{"compound": "LuNi2B2C", "space_group": "I4/mmm", "system": "+1% uniaxial strain along [001]", "measured": "unstrained LuNi2B2C (I4/mmm): band gap 0 eV (a metal, no gap)", "method": "SCAN", "computed band-gap energy [eV]": 0.0}